We ran r²SCAN+D3(BJ) on As3PTe6 (space group Pm) (remark: without LO-TO splitting) and found that its highest phonon wavenumber at q = 0 (without LO–TO splitting) is 266 cm-1.
We ran SCAN+rVV10 on In2Te (space group R-3m) (at 4 GPa) and found that its near-Fermi-level density of states (DOS, window half-width ≈ 0.2 eV) is 0.323 states/eV per atom.
When tetragonal RuPt2Ag (space group P4/mmm, tetragonal) is calculated with r2SCAN meta-GGA, the electrical resistivity at 300 K is 15.7 uOhm cm.
We ran WC on tetragonal TiRu2RhAl2 (space group P4mm, tetragonal) and found that its cell volume per atom is 13.7 Å3/atom.
We ran HSE06 hybrid DFT on rhombohedral V3Nb3Pt2 (space group R32, rhombohedral) and found that its calculated band gap E_g is 0.00 eV.
When cubic Y4NO3 (space group Pm-3m, cubic) is calculated with r2SCAN meta-GGA, the λ is 0.760 and the average distance an electron travels between collisions at 300 K is 4.613 nm.
We ran HSE06 hybrid DFT on monoclinic SrVP2O8 (space group C2/m, monoclinic) (remark: doubtful) and found that its effective mass of electrons is 3.53 m₀.
When Ag3Ga2 (space group P-3m1) is calculated with DFT (PBEsol), the lowest optical phonon frequency at Γ (imaginary shown as negative) is 57.83 cm-1.
We ran r²SCAN+D4 on trigonal ordered Hg0.125Zn0.875Te (space group P3m1, trigonal) (remark: doubtful: it includes the strain energy of another functional's geometry) and found that its ΔH_f is -0.49 eV/atom.
As measured, unstrained SiC (3-layer polytype, F-43m) has a highest zone-centre phonon of 795 cm⁻¹ (Raman). When trigonal SiC (carborundum) (space group P3m1, trigonal) (-1.5% isotropic strain within the (11-20) plane) is calculated with HSEsol (remark: without LO-TO splitting), the highest phonon wavenumber at q = 0 (without LO–TO splitting) is 998 cm-1.
We ran PET-MAD-S 1.6 (machine-learned potential) on rhombohedral Hg7Se3Te4 (space group R3m, rhombohedral) and found that its incompressibility is 41 GPa.
We ran r2SCAN meta-GGA on orthorhombic Y2Zn2NiPtGe4 (space group C222, orthorhombic) and found that its ΔH_f is -0.67 eV/atom.
When tetragonal MnNi2AuN (space group P4/mmm, tetragonal) is calculated with DFT (PBEsol), the cell volume per atom is 11.2 Å3/atom.
When tetragonal BaMg2P2 (space group I4/mmm, tetragonal) is calculated with r2SCAN meta-GGA, the calculated band gap E_g is 1.06 eV.
We ran DFT (PBEsol) on trigonal Sr3Ti2ZrO9 (space group P-3m1, trigonal) (remark: doubtful) and found that its harmonic mean of the directional hole effective masses is 1.175 m₀.
We ran HSE06 hybrid DFT on In2Al2PSb3 (space group P3m1) (remark: doubtful: the gap is so narrow that the bands may be inverted) and found that its harmonic mean of the directional hole effective masses is 0.156 m₀.
We ran DFT (PBEsol) on trigonal Sc2HfIr2 (space group P-3m1, trigonal) (uniaxially strained by +2.25% along [11-20]) and found that its lowest optical phonon frequency at Γ (imaginary shown as negative) is 116.2 cm-1.
When NaCl-type indium(III) phosphide (-1% isotropic strain within the (110) plane) is calculated with HSE06 hybrid DFT, the lowest optical phonon frequency at Γ (imaginary shown as negative) is 146.7 cm-1.
When L11 PtCu (space group R-3m, rhombohedral) is calculated with MACE-MPA-0 (machine-learned potential), the cell volume per atom is 14.0 Å3/atom.
We ran ωB97X on trigonal BaCa2As2 (space group P-3m1, trigonal) and found that its calculated band gap E_g is 6.21 eV.
We ran HSE06 hybrid DFT on orthorhombic TaMo5 (space group Cmmm, orthorhombic) (+1% isotropic strain within the (001) plane) and found that its lowest optical phonon frequency at Γ (imaginary shown as negative) is 160.3 cm-1.
We ran r2SCAN meta-GGA on AuZrAsO5 (space group C2/c) and found that its effective mass of electrons is 0.66 m₀.
We ran MS1 on hexagonal AlZnSn (space group P6_3mc, hexagonal) (remark: doubtful: it includes the strain energy of another functional's geometry) and found that its ΔH_f is 0.13 eV/atom.
When tetragonal SrTi2C2 (space group I4/mmm, tetragonal) (at the lattice parameters of SrMn2C2) is calculated with HISS, the calculated band gap E_g is 0.00 eV.